Computed values

Within vdW-DF2, Co3Sn2S2 (space group R-3m) (-0.5% biaxial strain in the (10-10) plane) is found to have a density of states within about 0.2 eV of the Fermi level of 0.447 states/eV per atom, a spin polarisation near the Fermi level of 53.16 % and a largest spin moment on one atom of 0.344 μB. Experimentally, unstrained Co3Sn2S2 (rhombohedral shandite, R-3m) has an ordered moment of 0.3 μB (for Co, earlier transport measurements as cited).

Within r2SCAN, Ta₂RuPt intermetallic (space group Cmmm) (lattice parameters set to V₂RuPt values) is found to have a theoretical band gap of 0.0 eV.

Within r2SCAN+D3(BJ), the indium selenide In₃Se₄ (space group R-3m) is found to have a density of states within about 0.2 eV of the Fermi level of 0.154 states/eV per atom.

Ti₃Co₃GeSi₂ (space group P-6) was studied in r2SCAN, where its lattice constant a equals 6.037 Å, its lattice constant c equals 3.695 Å, its density equals 6.396 g/cm³ and its mean distance to the nearest neighbour equals 2.404 Å.